DFT results

Within PBE0, Bi4Si3O12 in I-43d is found to have a computed Eg of 6.11 eV. In experiments on Bi4Si3O12 (I-43d), the optical gap is 4.35 eV (single crystal, transmission cut-off wavelength).
monoclinic HgSb4S8 in C2/c was studied in BEEF-vdW, where its computed Eg equals 1.48 eV. Measurements on it find a band gap of 1.6 eV (295 K, p-type).